Calculated properties

scheelite-type barium tungstate | HSE06 | formation energy from the elements: -2.69 eV atom⁻¹; vs observed: formation enthalpy -407.7 kcal/mol (298 K)
BaTiS3 [P4mm] | MACE-MPA-0 (machine-learned potential) | formation energy from the elements: -1.62 eV atom⁻¹
Zr6ZnSn [#200] | SG4 | mean density of states in a window of roughly ±0.2 eV centred on E_F: 1.104 states/eV per atom
CaO3 [#41], under biaxial strain of +1.5% in the (001) plane, other dimensions fixed | AK13 | average high-frequency dielectric constant: 2.704 | long-wavelength refractive index n_∞ averaged over polarisation directions: 1.645
zinc blende magnesium telluride, +1% [001] uniaxial strain | HSE12 | theoretical band gap E_g: 3.50 eV; vs observed: unstrained MgTe (F-43m): band gap 3.6 eV
GaAl2N3 [I4/mmm], +1.6% biaxial strain in the (001) plane, other dimensions held | r2SCAN | theoretical lowest direct bandgap: 3.829 eV; vs observed: GaAl2N3 (alloy, P63mc): band gap 4.87 eV (film, optical transmittance and reflectance)
ZnGa2SiP4 [#121] | HISS | highest zone-center phonon frequency of the computed cell: 501.3 cm^-1
AlBAs2 [#160], -2% [1-100] uniaxial strain | r2SCAN (remark: without LO-TO splitting) | highest phonon wavenumber at q = 0 (without LO–TO splitting): 640 cm^-1